Computed values

According to DFT-PBEsol, CdI4Li2 in P-42m (+2.4% biaxial strain in the (001) plane, other dimensions held) has an εs of 5.8. According to DFT (LDA), BaCu3O4 in Cmmm (+1.5% uniaxial strain along [001]) has a DOS within ~0.2 eV of EF of 0.407 states/eV per atom and a largest atomic spin magnetic moment of 0.000 μB. At the hybrid DFT (HSE06) level, InGa2 in Fd-3m shows a DOS within ~0.2 eV of EF of 0.365 states/eV per atom. At the PET-OMat-S (machine-learned potential) level, Cr3Ir2PtZr6 in Cmmm shows a bulk modulus K of 140 GPa. At the DFT-PBEsol level, In3Ir2TiZr2 in Amm2 shows a formation energy of -0.59 eV/atom. At the TPSS level, ordered Al0.8Ga0.2 in I4/m (on the lattice of Al4Si) shows a calculated electronic band gap of 0.00 eV. At the HSE12s level, calcite-type BGaO3 shows a calculated electronic band gap of 6.71 eV. According to OFR2, WC-type TaC in P-6m2 has a formation energy of -0.30 eV/atom. Experimentally, TaC (Fm-3m) has a formation enthalpy of -144.1 kJ/mol (compiled thermochemical value). According to MACE-MPA-0 (machine-learned potential), CaCo2Si2 in I4/mmm (+1% uniaxial strain along [110]) has a volume per atom of 15.1 Å³ per atom. According to hybrid DFT (HSE06), La2MgY in I-4m2 has an average vF of 2.855 10⁵ m/s. At the r2SCAN+SOC level, Au2PtTi in P4/mmm shows a magnetization M of 0.38 μ_B/atom. At the BEEF-vdW level, Sc3PS2 in C2/m shows a DOS within ~0.4 eV of EF of 0.487 states/eV per atom.